Calculated properties

Experiment gives WSSe (P3m1) a highest zone-centre phonon of 422 cm⁻¹ (film, 1 layer, 10 K, Raman). With PET-OMat-S+D3(BJ) (machine-learned potential), we obtain for 2H-WSSe (+2% (0001) biaxial strain, out-of-plane dimension fixed) (remark: without LO-TO splitting) a highest phonon wavenumber at q = 0 (without LO–TO splitting) of 413 1/cm. When unstrained MoWS4 (alloy, P63/mmc) is measured, the band gap is 1.4 eV (photoluminescence at ambient conditions). With GW (G0W0 from PBE), we obtain for MoWS4 [P-6m2, hexagonal] (under biaxial strain of +3% in the (0001) plane) a calculated energy band gap of 0.94 eV. With DFT (PBE), we obtain for In2PAs [Pm] (+1% biaxial strain in the (001) plane) (remark: doubtful: the gap is so narrow that the bands may be crossed or inverted) a calculated minimum direct band gap of 0.084 eV. Calculations on Co4Mn3WP4 [Pm, monoclinic] (under biaxial strain of +1.5% in the (100) plane) with DFT (PBE) yield a distance from cobalt to the furthest atom in its first coordination sphere of 2.752 Å and an out-of-plane strain normal to (100) of -1.339 %. Calculations on Mg2CdZnS4 [Pm] (on the lattice of Mg2CdZnSe4) with PBE+D3+SOC yield a calculated energy band gap of 1.78 eV. When CrSb (hexagonal, P63/mmc) at ambient pressure is measured, the ordered moment is 2.7 μB (for Cr, neutron diffraction). Calculations on NiAs-type CrSb [P63/mmc] (at 7.5 GPa) with DFT (PBE) yield an electronic density of states near the Fermi level (within about 0.2 eV) of 0.566 states/eV per atom, a degree of spin polarisation around EF of 19.58 % and a maximum local spin moment of 2.284 μB. Calculations on NbZrHf2O8 [Cmmm, orthorhombic] with LAK (remark: doubtful) yield an electronic density of states near the Fermi level (within about 0.4 eV) of 0.306 states/eV per atom. Calculations on NaSb2NbO6 [P4mm, tetragonal] with DFT (PBE) yield a heat of formation of -1.66 eV atom⁻¹.